Formula; Symmetry; System; Method; Remark; Result; experimental value
trigonal magnesium germanium nitride; P3m1; neutral vacant N site (VN) (next to 3 Ge and 1 Mg), 36-atom cell; PBE+D3(BJ); -; "computed widest gap near the Fermi level 0.239 eV; computed gap between filled and empty levels 0.000 eV"; MgGeN2 (Pna21): band gap = 4.28 eV (film, optical transmittance)
orthorhombic ordered Sn0.5Si0.25Ge0.25O2; Immm; -; DFT-r2SCAN; -; electron effective mass 0.26 m_e; -
WMoSe4; Pmmn; sheet, 1 layer; PBE+D3(BJ); -; hole mass (harmonic mean over directions) 0.550 m_e; -
triclinic Ga4In2P2Sb3As; P1; -; DFT-PBEsol; -; formation energy -0.2 eV/atom; -
monoclinic Au5Fe3; P2/m; -; DFT-PBEsol; -; magnetic moment 1.1 μB/atom; -
tetragonal IrRuO4; P-421m; -; DFT-PBEsol; -; volume 10 Å³/atom; -
ReW2; -; (001) film, about 13 Å thick ({110} on the underlying cubic axes), with V for the outermost W; DFT-PBEsol; -; work function 4.6 eV; -
SnGe13Si2; P3m1; Bi substituting for Ge (site 8 of 13), 1 in 39; DFT-PBE; -; "lattice constant a 4.100 Å; lattice constant c 26.96 Å; mean distance from the doped site to its 4 nearest neighbours 2.803 Å; change in volume per atom 1.827 %"; -
rhombohedral copper thiogallate; R-3m; neutral O interstitial (O_i), 28-atom cell; DFT-r2SCAN; -; density of states within about 0.4 eV of the Fermi level 0.142 states/eV per atom; -
cubic WGe(001) surface; P213; 10.0 Å film; DFT-PBEsol; -; work function 4.4 eV; -
tetragonal iron monoselenide; P4/nmm; sheet, 1 layer; DFT (LDA); doubtful: it includes the strain energy of another functional's geometry; formation energy -0.1 eV/atom; -
rhombohedral Zn3BeS3Se; R3m; -; DFT (LDA); -; hole mass (harmonic mean over directions) 0.376 m_e; -
monoclinic ordered Sc0.6In0.2Al0.2N(010) surface; Cm; 6.7 Å film; DFT-PBEsol; -; electron affinity 2.6 eV; -
rock-salt CsCl; Fm-3m; K substituting for Cs, 1 in 16; HSE06@PBE; -; "computed widest gap near the Fermi level 6.142 eV; computed gap between filled and empty levels 6.142 eV"; undoped CsCl (Pm-3m): band gap = 8.3 eV
rhombohedral PbBrI; R3m; sheet, 3 layers; rev-vdW-DF2; -; "mean distance to the nearest neighbour 3.127 Å; height between the outermost atoms 17.02 Å; mean spacing of the layers 6.716 Å"; -
monoclinic ordered In0.25Ga0.5Al0.25As; Cm; -; DFT-PBE; -; formation energy -0.3 eV/atom; -